{"formula": "Sn₂CuAg", "sg": "P-3m1", "xc": "PBE", "enthalpy of formation [eV/atom]": 0.05}
{"formula": "HfZr2NbN4", "sg": "P-6m2", "xc": "vdW-DF-cx", "enthalpy of formation [eV/atom]": -1.80}
{"formula": "AlB2-type TiB₂", "xc": "PET-OMAD-S (machine-learned potential)", "enthalpy of formation [eV/atom]": -1.13, "lab value": "formation enthalpy = -71 kcal/mol (C32, hexagonal)"}
{"formula": "Nb₂HfCN₂", "sg": "P-3m1", "xc": "PBEsol", "enthalpy of formation [eV/atom]": -1.25}
{"formula": "L10 CuAu", "xc": "r2SCAN", "remark": "doubtful: it includes the strain energy of another functional's geometry", "enthalpy of formation [eV/atom]": -0.06, "lab value": "formation enthalpy = -18 kJ/mol, or -0.0932 eV per atom (at 320 K, by liquid tin solution calorimetry)"}
{"formula": "TaTi2C3", "sg": "P-3m1", "xc": "PBE", "remark": "doubtful: it includes the strain energy of another functional's geometry", "enthalpy of formation [eV/atom]": -0.89}
{"formula": "Cu₃Li", "sg": "Pm-3m", "xc": "PET-OMAD-S (machine-learned potential)", "enthalpy of formation [eV/atom]": 0.00}
{"formula": "ScV", "sg": "Pm-3m", "xc": "PBE", "remark": "not the ground state", "enthalpy of formation [eV/atom]": 0.33}
{"formula": "IrCu", "sg": "P-3m1", "xc": "PBEsol", "enthalpy of formation [eV/atom]": 0.11}
{"formula": "TiAlCN", "sg": "P3m1", "xc": "PBEsol", "enthalpy of formation [eV/atom]": -0.81}
{"formula": "SnCs₂Br₄Cl₂", "sg": "I4/mmm", "xc": "optB88-vdW", "enthalpy of formation [eV/atom]": -1.67}
{"formula": "AlGa₂NAs₂", "sg": "I-4m2", "xc": "PBE+D4", "remark": "doubtful: it includes the strain energy of another functional's geometry", "enthalpy of formation [eV/atom]": -0.18}
{"formula": "MoZrGe₂", "sg": "R-3m", "xc": "r2SCAN", "enthalpy of formation [eV/atom]": -0.20}
{"formula": "K2MgI4", "sg": "I4/mmm", "xc": "optB88-vdW", "enthalpy of formation [eV/atom]": -1.81}
{"formula": "VTa₂B₆", "sg": "R-3m", "xc": "rev-vdW-DF2", "remark": "doubtful: it includes the strain energy of another functional's geometry", "enthalpy of formation [eV/atom]": -0.70}
{"formula": "MoTaN₂", "sg": "P-6m2", "xc": "r²SCAN+SOC", "remark": "doubtful: it includes the strain energy of another functional's geometry", "enthalpy of formation [eV/atom]": -0.77}
{"formula": "InNa₂", "sg": "I4/mcm", "xc": "PBEsol", "enthalpy of formation [eV/atom]": -0.07}
{"formula": "beta-SiC", "xc": "PBEsol", "enthalpy of formation [eV/atom]": -0.27, "lab value": "formation enthalpy = -65 kJ/mol (β, 298.15 K)"}
{"formula": "AlInScN₃", "sg": "P3m1", "xc": "PET-OMAD-S (machine-learned potential)", "enthalpy of formation [eV/atom]": -1.01}
{"formula": "Ru₂SrP₂", "sg": "I4/mmm", "xc": "r2SCAN", "remark": "doubtful: it includes the strain energy of another functional's geometry", "enthalpy of formation [eV/atom]": -1.02}
{"formula": "La₃Sr", "sg": "Pm-3m", "xc": "PBEsol", "enthalpy of formation [eV/atom]": 0.14}
{"formula": "Ag2AuGe", "sg": "F-43m", "xc": "r2SCAN", "enthalpy of formation [eV/atom]": 0.10}
{"formula": "GaBiN₂", "sg": "P-4m2", "xc": "WC", "remark": "doubtful: it includes the strain energy of another functional's geometry", "enthalpy of formation [eV/atom]": 0.37}
{"formula": "rock-salt ScN", "sg": "Fm-3m", "xc": "PBEsol+SOC", "remark": "doubtful: it includes the strain energy of another functional's geometry", "enthalpy of formation [eV/atom]": -2.09, "lab value": "formation enthalpy = -75 kcal/mol (298 K)"}